Calculated properties

spinel NiCr2O4 [Fd-3m] by r2SCAN+D4 (remark: in its own antiferromagnetic order) -> net magnetic moment μ 0.00 μB per atom [expt.: saturation moment per atom = 0.0471 μB (spinel, 4 K)]
tetragonal EuSe2 [I4/mcm] by r2SCAN0 (remark: in its own antiferromagnetic order) -> net magnetic moment μ 0.00 μB per atom [expt.: saturation moment per atom = 2.333 μB (tetragonal, single crystal, in a saturating field, 2 K, isothermal magnetisation)]